## VNa2Ge3O9 (P6_3/m)
PBE+U results
energy of formation: -2.2 eV/atom

## GeBi2Sb2Te7 (P3m1)
rVV10 results
remark: doubtful: the gap is so narrow that the bands may be inverted
mean electron mass: 0.10 m_e

## ZnCd2Cl6 (P-3m1), uniaxial strain ∥ [11-20]: +3%
GLLB-SC results
mean electron mass: 0.43 m_e

## KLaMg2O4 (P4/mmm), -1.5% biaxial strain in the (001) plane
PBEsol results
mean electron mass: 0.35 m_e

## WMoSrBaO8 (I-4), fixed BaCaMoWO8 cell
PBE results
mean electron mass: 2.22 m_e

## BaCuO2 (Cmcm)
PET-OMAD-S (machine-learned potential) results
volume: 16 Å³/atom

## Al2PAs (R3m), +3.6% [0001]/[1-100] shear strain
PBEsol results
energy relative to the unstrained cell: 3.187 meV/atom
shear stress: 1.298 GPa

## NbTiPb2O6 (P4/mmm), -4.5% strain along the [110] axis, no transverse cell relaxation
PW91 results
density of states within about 0.2 eV of the Fermi level: 0.236 states/eV per atom
uniaxial stress, positive in tension: -13.93 GPa

## Bi8Se9 (R-3m)
rev-vdW-DF2 results
volume: 31 Å³/atom

## CoIrGe2 (P2_1)
r²SCAN results
volume: 14 Å³/atom

## ZnSnO2 (P4mm)
r2SCAN+rVV10 results
mean electron mass: 0.52 m_e

## SnMn3 (I4/mmm), (001) biaxial strain, ε = +2.4%
PBE results
density of states within about 0.2 eV of the Fermi level: 0.617 states/eV per atom
mean Fermi velocity: 2.674 10⁵ m/s
spin polarisation near the Fermi level: -65.15 %
largest spin moment on one atom: 3.193 μB
measured: unstrained SnMn3 (P63/mmc): ordered moment = 3 μB (for Mn, by neutron diffraction)

## NbNaO3 (R3m)
GW (G0W0 from PBE) results
calculated smallest direct gap: 4.925 eV
measured: NbNaO3 (Pbcm): smallest direct gap = 4.45 eV (295 K, spectroscopic ellipsometry)

## TiHfSi2 (Pmn2_1)
PBE results
lattice constant a: 3.721 Å
lattice constant b: 6.726 Å
lattice constant c: 5.150 Å
density: 7.280 g/cm³
mean distance to the nearest neighbour: 2.538 Å

## TaYLa2O7 (Cmmm)
RPBE results
hole mass (harmonic mean over directions): 2.132 m_e

## Al4Se3S (P3m1), fixed Ga4Se3S cell
r2SCAN+D3(BJ) results
calculated band gap: 1.3 eV